Simulation summary

Crystal & Symmetry & Case & experimental value & Theory & Cell volume per atom [Å3/atom] \\
\hline
Co1 Cu2 & I4/mmm & - & - & PET-OMat-S (machine-learned potential) & 11.5 \\
Al1 Fe1 Hf1 & Amm2 & - & - & GGA-PBE & 15.5 \\
Al2 O6 Sr1 Zr1 & P4/mmm & at a pressure of 4 GPa & - & rigid-ion Morse (force field) & 10.0 \\
Ba8 Bi4 F1 N1 & C2/m & -0.5% uniaxial deformation along [001] & - & PET-MAD-S 1.6 (machine-learned potential) & 38.3 \\
cubic perovskite BaFeO3 & - & ↑↓↑↓ spin stacking of (110) planes & BaFeO3 (R3m): volume 13.08 Å³/atom (293 K, diffraction) & GGA-PBEsol & 12.0 \\
GeSnC2 & P-6m2 & - & - & r2SCAN+rVV10 & 17.1 \\
TlPbCl2Br & Pmma & at 1.5 GPa & - & DFT-LDA & 30.9 \\
rock-salt NbC & Fm-3m & -1.5% biaxial strain in the (111) plane & unstrained NbC (Fm-3m): volume 11.16 Å³/atom (diffraction) & MEAM (force field) & 11.6 \\
NiAs2O6 & P-31m & - & - & GGA-PBE & 10.1 \\
Co1 Ni1 Si6 Ti1 & Imm2 & - & - & GGA-PBEsol & 13.7 \\
B6 N5 Sb1 & Cm & - & - & DFT-LDA & 12.1 \\
LiPOS & P3m1 & - & - & PET-OMat-S (machine-learned potential) & 13.3 \\